First-principles data

Task: estimate the DFT-r2SCAN result for trigonal MgBeAsH (P3m1).
Answer: density 3.490 g/cm³, mean distance to the nearest neighbour 1.829 Å, lattice constant a 3.695 Å, lattice constant c 4.396 Å and mean distance from the As site to its 3 nearest neighbours 2.230 Å

Task: estimate the DFT-r2SCAN result for tetragonal Ge5C3 (P-4m2).
Answer: density 5.530 g/cm³, mean distance to the nearest neighbour 2.090 Å, lattice constant a 3.440 Å, lattice constant c 10.13 Å and mean distance from the C site to its 4 nearest neighbours 1.931 Å

Task: estimate the DFT-HSE06 result for orthorhombic FrK3F4 (Cmmm).
Answer: density 3.904 g/cm³, mean distance to the nearest neighbour 2.743 Å, lattice constant a 7.956 Å, lattice constant b 11.22 Å, lattice constant c 3.966 Å and mean distance from the F site to its 6 nearest neighbours 2.811 Å

Task: estimate the DFT-r2SCAN result for tetragonal Y3RhZn2 (P4/mmm).
Answer: density 6.379 g/cm³, mean distance to the nearest neighbour 3.017 Å, lattice constant a 3.516 Å, lattice constant c 10.54 Å and mean distance from the Rh site to its 8 nearest neighbours 2.978 Å

Q: What does HSE06+D3 give for trigonal Cd2Al2Se5 (P-3m1)?
A: The density is 5.072 g/cm³, the mean distance to the nearest neighbour is 2.489 Å, the lattice constant a is 3.943 Å, the lattice constant c is 16.38 Å and the mean distance from the Cd site to its 6 nearest neighbours is 2.776 Å.

Q: What does DFT-HSE06 give for orthorhombic BaLuCuSe3 (Cmcm)?
A: The density is 6.680 g/cm³, the mean distance to the nearest neighbour is 2.657 Å, the lattice constant a is 4.140 Å, the lattice constant b is 14.00 Å, the lattice constant c is 10.51 Å and the mean distance from the Lu site to its 6 nearest neighbours is 2.829 Å.

Q: What does DFT-PBEsol give for trigonal BaZn2Si2 (P-3m1)?
A: The density is 4.743 g/cm³, the mean distance to the nearest neighbour is 2.629 Å, the lattice constant a is 4.192 Å, the lattice constant c is 7.461 Å and the mean distance from the Zn site to its 4 nearest neighbours is 2.465 Å.

Q: What does DFT-r2SCAN give for tetragonal germanium monophosphide?
A: The density is 4.825 g/cm³, the mean distance to the nearest neighbour is 2.381 Å, the lattice constant a is 3.535 Å, the lattice constant c is 5.706 Å and the mean distance from the Ge site to its 5 nearest neighbours is 2.511 Å.
Measurements on it find a density of 4.9 g/cm³ (tetragonal high-pressure phase (distorted NaCl), quenched, X-ray density) and a = 3.544, c = 5.581 Å (powder, X-ray diffraction).